Calculated properties

spinel ZnMn2O4; r²SCAN; maximum magnetic moment on an individual atom: 3.23 Bohr magnetons; magnetic polarization J: 0.00 T; ferromagnetic stabilization energy relative to the lowest competing magnetic order: -68 meV per magnetic atom
orthorhombic magnesium zinc sulfide (MgZn2S3) (space group Cmc21); r²SCAN; lattice thermal conductivity κa at room temperature from r2SCAN BTE calculations: 14.41 W m-1 K-1; b-axis lattice thermal conductivity at room temperature from the Boltzmann transport equation with r2SCAN: 15.50 W m-1 K-1; lattice thermal conductivity κL in the c direction at room temperature from the phonon BTE with the r2SCAN functional: 16.84 W m-1 K-1; MFP below which phonons contribute 50% of κ_lat at room temperature (r²SCAN, BTE): 281.2 nm; isotopically pure average lattice thermal conductivity at room temperature (r2SCAN, BTE): 16.05 W m-1 K-1; proportion of heat-carrying phonon scattering due to four-phonon interactions in an r2SCAN BTE calculation at room temperature: 10.0 %
tetragonal Hg2GeSe4 (space group I-4); perturbation theory (r2SCAN); electronic relative permittivity εel provided to AMSET: 9.4
filled skutterudite LaFe4Sb12; r2SCAN+DMFT at 600 K with no U on the anions and a fixed double counting, paramagnetic, from the conductivity under 0.5 eV; DMFT plasma energy from the partial conductivity sum rule with a cutoff of 0.5 eV: 1.84 eV
monoclinic lithium calcium aluminum nitride (LiCaAlN2) (space group P21/c); r2SCANh; computed minimum direct band gap: 4.01 eV; theoretical density: 2.99 g/cc; decomposition energy (negative if stable): -24 meV atom⁻¹
hexagonal cesium chromium bromide (Cs3Cr2Br9) (space group P63/mmc); HSE; computed energy gap: 3.06 eV
1T-PtSe2 (space group P-3m1); r2SCAN+D4; ΔHf: -0.45 eV atom⁻¹
orthorhombic Ti3CBi (space group Cmcm); r2SCAN+rVV10; compression modulus: 126 GPa
monoclinic ordered AgGa0.5Al0.5SeS (space group C2); r2SCAN's bands fitted to HSE06's (with spin-orbit coupling); electronic band gap used (HSE06 hybrid functional, spin-orbit effects included): 2.25 eV
tetragonal lithium zinc tin selenide (Li2ZnSnSe4) (space group I-4); r2SCAN+rVV10; elastic shear modulus: 16 GPa; elastic modulus: 43 GPa
orthorhombic ordered Ga0.25Al0.75N (space group Pmn21); DD-RSH-CAM with spin-orbit coupling; computed energy gap: 5.73 eV [experimental value: Ga0.25Al0.75N (alloy, wurtzite, P63mc): band gap 5.25 eV (film, 300 K, deep-UV photoluminescence)]
orthorhombic intermetallic FeIr5 (space group Cmmm); r²SCAN; volume per atom: 13.9 Å³ per atom